First-principles data

Within N12-SX, the (010) Rb2TiBr4I2 surface in C2/m (11.2-Å-thick slab) is found to have a calculated energy gap of 2.4 eV.

The (010) surface of SrSnS2 in P21/m (4.1 Å film) was studied in PBEsol+D3(BJ), where its ionization potential (IP) equals 4.2 eV.

the (110) MoMn2Ga surface in Fm-3m (6.2-Å-thick slab) was studied in GGA-PBEsol, where its density of electronic states g(E) within roughly 0.2 eV on either side of the Fermi level equals 0.942 states/eV per atom, its spin polarization near the Fermi level equals -17.51 % and its maximum local spin moment equals 2.270 Bohr magnetons.

Within rVV10, a neutral Rh vacancy in BaRh2F12 in P-1 (30-atom cell) is found to have a net magnetic moment of the simulation cell (spin only) of 9 Bohr magnetons and a maximum local spin moment of 1.083 Bohr magnetons.

The neutral point defect v_Al (8-fold site) in Hf4Ta2Al3C3 in C2/c (24-atom cell, μi = μi(pure element)) was studied in r²SCAN, where its formation energy E_f equals 3.2 eV.

A neutral Hf vacancy (site 1 of 4) in Hf4NbCN4 in R3m (30-atom cell, from the pure elements) was studied in r²SCAN (remark: doubtful), where its formation energy E_f equals 1.9 eV.

The neutral point defect v_Pd in BaPd2Al5 in Immm (32-atom cell, μi = μi(pure element)) was studied in r²SCAN, where its formation energy E_f equals 2.9 eV.

A 2D form of LaH2Cl in R-3m (3 monolayers) was studied in TASK, where its calculated lowest direct bandgap equals 3.837 eV.

Within MACE-MPA-0 (machine-learned potential), a neutral O interstitial in Gd2Ir2O7 in Fd-3m (44-atom cell, from the pure elements) is found to have a formation energy E_f of 1.6 eV.

The neutral point defect v_Se (next to 1 Y) in CaYSe2F in P4/nmm (30-atom cell, μi = μi(pure element)) was studied in GGA-PBEsol, where its formation energy E_f equals 2.0 eV.

the (110) Cs3CoH6 surface in Fm-3m (6.2-Å-thick slab) was studied in GGA-PBEsol, where its electron affinity (EA) equals 1.2 eV.

Experiment gives undoped Zn2PN3 (Cmc21) a band gap of 4.2 eV (powder, N K-edge X-ray emission and absorption spectroscopy). The point defect Se_N (next to 1 P) in Zn2PN3 in Cmc21 (1/18 substitution) was studied in GGA-PBEsol, where its calculated largest spacing between adjacent energy levels near the Fermi level equals 1.318 eV and its calculated HOMO-LUMO gap equals 0.000 eV.

Within DFT-LDA, the point defect Mg_Si in silicon dioxide in I-42d (1/16 substitution) (remark: doubtful: it includes the strain energy of another functional's geometry) is found to have a substitution energy of 7.3 eV.

Se substituting for S (next to 3 Co and 1 S) in Co3CuS8 in R-3 (1 in 16) was studied in rev-vdW-DF2 (remark: doubtful: it includes the strain energy of another functional's geometry), where its substitution energy equals 0.4 eV.

Within optB88-vdW, HfTi2B4 in Immm is found to have a density of electronic states g(E) within roughly 0.4 eV on either side of the Fermi level of 0.387 states/eV per atom.

Within r²SCAN, the point defect As_C in monoclinic silver(I) carbonate (16.7% As doping) is found to have a cell parameter a of 3.185 Å, a unit-cell edge length b of 9.930 Å, a lattice parameter c of 4.924 Å, an avg. dopant–NN distance (3 neighbors) of 1.676 Å and an atomic volume change ΔΩ/Ω0 of 3.633 %.